formula & symmetry & method & remark & result & observed \\
\hline
orthorhombic TiIr & Pnma & SOGGA11 & doubtful: it relaxed to a cell whose proportions differ from the given one's by over 8% & cell volume per atom 15.9 A^3/atom & TiIr (P4/mmm): volume 15.21 Å³/atom (diffraction) \\
Li2HfZn3 & P4/mmm & PBEsol & - & density of electronic states g(E) within roughly 0.4 eV on either side of the Fermi level 0.494 states/eV per atom & - \\